DFT results

Formula & Symmetry & System & Theory & Remark & Theoretical band gap [eV] & lab value \\
\hline
rhombohedral GeBi$_{2}$S$_{2}$Te$_{2}$ & R$\bar{3}$m, rhombohedral & - & LDA & doubtful: the gap is so narrow that the bands may be crossed or inverted & 0.07 & - \\
orthorhombic Ga$_{2}$AlAsSb$_{2}$ & Imm2, orthorhombic & (001) in-plane biaxial strain of -2% & r2SCAN & - & 0.60 & - \\
orthorhombic TiSi$_{2}$O$_{6}$ & C222, orthorhombic & pressurized to 6 GPa & HSE06 & - & 6.23 & - \\
CuGaAsCl & I212121 & - & r2SCAN & - & 0.51 & - \\
orthorhombic Sc$_{2}$InAlN$_{4}$ & Pmmm, orthorhombic & - & PBEsol & - & 0.78 & - \\
3C-aluminum nitride & - & (111) in-plane biaxial strain of +1% & HSE06 & - & 4.50 & unstrained AlN (zincblende, F-43m): band gap = 5.4 eV (298 K) \\
HfSnO4 & Cmmm & -1.5% uniaxial strain along [010], other dimensions held & HSE06@PBE & - & 3.99 & - \\
orthorhombic GaAl$_{5}$As$_{6}$ & Pmm2, orthorhombic & +1% [010] uniaxial strain & r2SCAN+rVV10 & - & 1.66 & - \\
Li2NbBiO6 & R-3 & - & PBEsol & - & 1.29 & - \\
rhombohedral Zr$_{3}$Ge$_{3}$N$_{8}$ & R$\bar{3}$m, rhombohedral & - & vdW-DF-cx & - & 1.10 & - \\
Al3PAs2 & Imm2 & -1.5% uniaxial strain along [010] & PBE & - & 1.41 & - \\
hexagonal CdAl$_{2}$SnO$_{6}$ & P$\bar{6}$m2, hexagonal & - & rev-vdW-DF2 & - & 0.00 & - \\
2H-lead iodide & - & - & HSE06@PBE & - & 2.79 & band gap = 2.55 eV (a direct gap, at about 4 K, from the exciton series) \\
AlSb (aluminum antimonide) & - & (111) in-plane biaxial strain of +2.4% & PBEsol & - & 0.70 & unstrained AlSb (F-43m): band gap = 1.6 eV (300 K) \\
rhombohedral barium titanate & R3m, rhombohedral & pressurized to 15 GPa & GW (G0W0@LDA) & - & 3.33 & BaTiO3 (perovskite): band gap = 3.2 eV (approximate, undoped) \\
monoclinic PdRu$_{3}$SiGe$_{3}$ & Pm, monoclinic & - & PBE & - & 0.00 & - \\